crystal & space group & system & method & remark & result & experiment \\
\hline
HfTiSe₃ & Pbcn & - & r2SCAN+rVV10 & - & density 6.99 g cm⁻³; energy above the lowest-energy combination of other phases 15 meV atom⁻¹; E_coh 5.38 eV atom⁻¹; Fermi-level density of states 0.38 per eV per atom & - \\
TiAu₆ & C2/m & - & r2SCAN & - & maximum on-site magnetic moment 0.45 μB; μ_0M 0.00 T; magnitude of the spin polarization at the Fermi level 0.00 %; energy change from FM to the most stable non-FM ordering -5 meV per magnetic atom & - \\
Y₂Fe₂GaGe₂Si & Amm2 & u: 6.1, j: 0.75, double counting: fixed, bands: r2scan, kelvin: 550 & r2SCAN+DMFT at 550 K with U = 6.1 eV, J = 0.75 eV and a fixed double counting & - & share of the density of states projected onto magnetic ions at the poorer gap edge in dynamical mean-field theory (0 if there is no gap or a wide band sets it) 0.00 % & - \\
MgB₂O₄ & C2/c & - & r2SCAN & - & formation energy per atom -2.62 eV atom⁻¹ & - \\
In₂N & P4₂/nmc & - & r2SCAN & - & density 7.13 g cm⁻³; energy above the lowest-energy combination of other phases 269 meV atom⁻¹; E_coh 2.99 eV atom⁻¹; Fermi-level density of states 0.23 per eV per atom & - \\
Zr₆MnTe₂ & P6̄2m & - & r2SCAN & - & formation energy per atom -0.55 eV atom⁻¹ & - \\
AlPO₄ & C2/m & - & r2SCAN & - & optical dielectric constant calculated with r2SCAN 2.13 & AlPO4 (P3221): electronic permittivity = 2.32 (in the basal plane, optical value quoted from Weber's handbook) \\
CaSc₂Si₂ & Pmmn & - & r2SCAN & - & density 2.70 g cm⁻³; energy above the lowest-energy combination of other phases 61 meV atom⁻¹; E_coh 4.58 eV atom⁻¹; Fermi-level density of states 0.51 per eV per atom & - \\
Co₃CuAl₄ (321) & Im3̄m & - & r2SCAN & - & surface energy γ 2.22 J/m^2 & - \\
NiIn₃O₆ & P3̄ & - & r2SCAN+U & the magnetic order is undecided & magnetization M 0.10 μ_B/atom & - \\
ScNiAs (110) & F4̄3m & spin polarisation off & r2SCAN & - & surface energy γ 1.69 J/m^2 & - \\
LaScC₂ & C2/m & - & r2SCAN+rVV10 & - & atomic volume 17.3 A^3/atom & - \\
HgNi₃O₄ (011̄2) & P3̄m1 & - & r2SCAN & - & valence band maximum below the vacuum level 4.64 eV & - \\
YTa₃N₆ & P6₃/m & - & r2SCAN & - & formation energy per atom -1.34 eV atom⁻¹ & - \\
VCu & P4/nmm & - & r2SCAN & - & magnetization M 0.00 μ_B/atom & - \\
V2MoO5 & C2/c & - & r2SCAN+U & - & theoretical bandgap 0.49 eV & - \\